Calculated properties

[HSE06] CaCuCl4 (I4/mcm): cell volume per atom = 23.2 Å³ per atom
[GGA-PBEsol] ordered In₀.₄Ga₀.₆P (Imm2): cell volume per atom = 22.1 Å³ per atom
[PET-OMat-S (machine-learned potential)] NiCr₂TiO₆ (R3): cell volume per atom = 10.3 Å³ per atom
[PET-OMat-S (machine-learned potential)] Al₅N₃PAs (Imm2): cell volume per atom = 14.3 Å³ per atom
[r²SCAN+D3(BJ)] CuP₂VS₆ (P2/c) (remark: not the ground state): cell volume per atom = 18.9 Å³ per atom
[SevenNet-0 (machine-learned potential)] BaMgAu (P6̄2m), -1.5% uniaxial strain along [11-20] (remark: doubtful: it relaxed to a cell whose proportions differ from the given one's by over 8%): cell volume per atom = 30.0 Å³ per atom
[r²SCAN] AgHgSI (Pmma), +1.6% biaxial strain in the (001) plane: cell volume per atom = 30.1 Å³ per atom [measured: unstrained AgHgSI (Pmma): volume 29.06 Å³/atom (diffraction)]
[GGA-PBEsol] SrTe₃ (P4̄2₁m), at 0.5 GPa: cell volume per atom = 30.7 Å³ per atom
[Stillinger-Weber (force field)] Hg3Zn5S7Se (P3m1): cell volume per atom = 22.1 Å³ per atom
[r²SCAN] SrIn (Cmcm): cell volume per atom = 35.2 Å³ per atom
[GGA-PBEsol] Ti4Ru2NiAl9 (P4mm), +3% uniaxial strain along [001]: cell volume per atom = 14.7 Å³ per atom
[GGA-PBEsol] Ti₄Ni (I4/m): cell volume per atom = 15.0 Å³ per atom
[N12] 2H-Ge: cell volume per atom = 22.8 Å³ per atom [measured: Ge (Fd-3m): volume 22.64 Å³/atom (298 K, diffraction)]
[GGA-PBEsol] Ca₂Mg₂SiGe (Pmn2₁): cell volume per atom = 22.5 Å³ per atom
[GGA-PBEsol] WRu3 (Imm2), -3% uniaxial strain along [001]: cell volume per atom = 13.7 Å³ per atom
[r²SCAN] Al₂TaNbO₈ (Cm), -3% biaxial strain in the (100) plane: cell volume per atom = 11.4 Å³ per atom
[r²SCAN] CaSc₂Pt₃ (P4/mmm): cell volume per atom = 18.9 Å³ per atom
[r²SCAN] Cr₅Al (C2/m): cell volume per atom = 11.8 Å³ per atom
[GGA-PBEsol] Y₃Au₂Cd₃ (P6̄2m): cell volume per atom = 23.2 Å³ per atom
[rev-vdW-DF2] SbOI₃ (C2/m): cell volume per atom = 31.6 Å³ per atom
[HSE06] Cs2KSnOF5 (I4mm): cell volume per atom = 20.2 Å³ per atom
[r²SCAN+D3(BJ)] NaCuC₂ (P4/mmm): cell volume per atom = 16.7 Å³ per atom
[r²SCAN] MnRh₂SeO₈ (P2/m): cell volume per atom = 10.1 Å³ per atom
[EAM (force field)] TaMoCo₄Al₂ (P4/mmm), -0.75% biaxial strain in the (001) plane: cell volume per atom = 13.7 Å³ per atom